| Compound | Space group | Case | observed | Theory | Remark | Result |
|---|---|---|---|---|---|---|
| RbLiTeF6 | P312 | - | - | PBEsol+D3 | - | C33 38.14 GPa; C44 16.76 GPa; Poisson's ratio (Hill) 0.383; longitudinal wave speed c_L in a polycrystal 3.494 km s⁻¹; v_t (polycrystal) 1.521 km s⁻¹; Debye temperature Θ_D from the average sound velocity 197.1 K |
| Cu2GeS3 | P31m | on the lattice of Cu2GeSe3 | - | revTPSS | doubtful: a control may not isolate what it is meant to, or may not be quite as described | D(E) averaged from about 0.4 eV below to about 0.4 eV above E_F 0.441 states/eV per atom |
| Cu3NaSe2 | P-3m1 | - | - | PET-OMAD-S (machine-learned potential) | - | formation energy -0.27 eV atom⁻¹ |
| WZ GaAs | - | +6.75% [0001]/[11-20] shear strain | - | PBEsol | - | frequency of the lowest Γ-point optical mode (negative values denote imaginary frequencies) 53.27 cm-1 |
| Cu4Zn5 | I4/mmm | - | - | MACE-MPA-0 (machine-learned potential) | - | frequency of the lowest Γ-point optical mode (negative values denote imaginary frequencies) 96.83 cm-1 |
| Ag2MgBaSi | I-4m2 | cell parameters taken from BaMgAg2Al | - | SCAN | - | theoretical E_gap 0.00 eV |
| NaSbO2 | C2/c | - | - | TASK | - | electron band mass 0.46 mₑ |
| Sr2SiGeO6 | P21 | - | - | r2SCAN | - | average distance from Ge to its 4 nearest neighbors 1.759 angstrom |
| BaSiTe3 | C2/m | - | - | PBEsol | doubtful: two programs disagree under PBEsol | electron band mass 0.89 mₑ |
| FeSi2 | P4/mmm | -2.4% biaxial strain in the (001) plane, other dimensions held | unstrained FeSi2 (β, orthorhombic, Cmce): band gap 0.87 eV (298 K, direct) | MS2 | - | theoretical E_gap 0.00 eV |
| Mg3Zr | Cmmm | - | - | r2SCAN | - | theoretical E_gap 0.00 eV |
| Ni2SnO4 | Fd-3m | - | - | LDA | not the ground state; doubtful: it includes the strain energy of another functional's geometry | formation energy -1.17 eV atom⁻¹ |
| Be2BaN2 | I4/mcm | - | - | r2SCAN | without LO-TO splitting | maximum zone-center phonon frequency (no LO-TO splitting) 990 cm-1 |
| ZnLuCa | I4mm | - | - | LDA+SOC | - | D(E) averaged from about 0.2 eV below to about 0.2 eV above E_F 0.919 states/eV per atom; avg. Fermi velocity v_F 2.774 10⁵ m/s |
| Zn2TiHf | P4/mmm | - | - | SevenNet-l3i5 (machine-learned potential) | doubtful: it relaxed to a cell whose proportions differ from the given one's by over 8% | maximum zone-centre phonon frequency ω_max of the modelled cell 234.4 cm-1; mixing energy relative to TiZn and HfZn in the P4/mmm structure 30.94 meV atom⁻¹ |
| SnSiO4 | P63 | - | - | rigid-ion Morse (force field) | doubtful | compression modulus 98 GPa |
| SrGeNb2O8 | C2/m | -1% isotropic strain within the (001) plane | - | r2SCAN | - | theoretical E_gap 4.42 eV |
| YB2C2 | P4/mbm | - | electron–phonon coupling constant 0.4 (polycrystal, by McMillan's formula, McMillan formula with Tc = 1.0 K) | r2SCAN | - | phonon-induced electrical resistivity parallel to the basal plane at room temperature 17.01 uOhm cm; phonon-limited electrical resistivity ρ_c at room temperature 17.55 uOhm cm; electron-phonon coupling parameter 0.504; electronic mean free path ℓ at room temperature 9.645 nm |
| Nb3Ru2Mo | Amm2 | - | - | PET-OMat-S (machine-learned potential) | - | frequency of the lowest Γ-point optical mode (negative values denote imaginary frequencies) 117.7 cm-1 |
| monoclinic As2Te3 | - | -1% isotropic strain within the (001) plane | unstrained As2Te3 (C2/m): volume 28.25 Å³/atom (diffraction) | r2SCAN+D3(BJ) | - | atomic volume 28.7 Å3/atom |
| D1a Ni4W | - | +2% [100] uniaxial strain | - | BLYP | - | D(E) averaged from about 0.2 eV below to about 0.2 eV above E_F 0.984 states/eV per atom; energy difference ΔE with respect to the unstrained lattice 2.099 meV atom⁻¹; applied uniaxial stress (σ > 0 for tension) 3.019 GPa |
| Zr3HfF8 | R3m | - | - | HSE06+D3 | - | frequency of the lowest Γ-point optical mode (negative values denote imaginary frequencies) 141.7 cm-1 |
| InBN2 | P-4m2 | - | - | PBEsol | - | frequency of the lowest Γ-point optical mode (negative values denote imaginary frequencies) 243.8 cm-1 |
| AlCuS2 | P63/mmc | - | AlCuS2 (I-42d): highest zone-centre phonon 446 cm⁻¹ (single crystal, 300 K, Raman scattering) | r2SCAN | without LO-TO splitting | maximum zone-center phonon frequency (no LO-TO splitting) 503 cm-1 |
| Rb2SiH6 | Fm-3m | - | - | OFR2 | - | reciprocal of the direction-averaged inverse hole effective mass 1.425 mₑ |
| AgScSe2 | P-421m | - | - | PBEsol | doubtful | ⟨ε_∞⟩ 12.73; mean long-wavelength refractive index 3.568 |
| Pt3KCsSe4 | Fmm2 | - | - | PBEsol | doubtful | electron band mass 0.72 mₑ |
| Sc3S4 | I4/mmm | +1.6% isotropic strain within the (100) plane | - | AM05 | - | D(E) averaged from about 0.2 eV below to about 0.2 eV above E_F 0.276 states/eV per atom; energy difference ΔE with respect to the unstrained lattice 6.237 meV atom⁻¹; direction-averaged in-plane stress σ_ip (positive for tension) 3.266 GPa |
| ZnCuZr2 | P4/mmm | cell parameters taken from Zr2AuZn | - | HSE12s | - | D(E) averaged from about 0.2 eV below to about 0.2 eV above E_F 0.840 states/eV per atom; avg. Fermi velocity v_F 3.514 10⁵ m/s |
| Hf2Ti2O | P4/mmm | - | - | r2SCAN | - | mass per unit volume 9.676 g cm⁻³; average nearest-neighbor distance ⟨d_NN⟩ 2.322 angstrom; lattice parameter a 4.254 angstrom; unit cell dimension c 4.444 angstrom; mean distance between the titanium site and the 2 closest atoms 2.127 angstrom |
| Ga2InP3 | Cmc21 | - | - | B1WC | - | theoretical E_gap 2.06 eV |
| PbCs2Br4 | C2/m | - | - | HSE06 | - | theoretical E_gap 3.72 eV |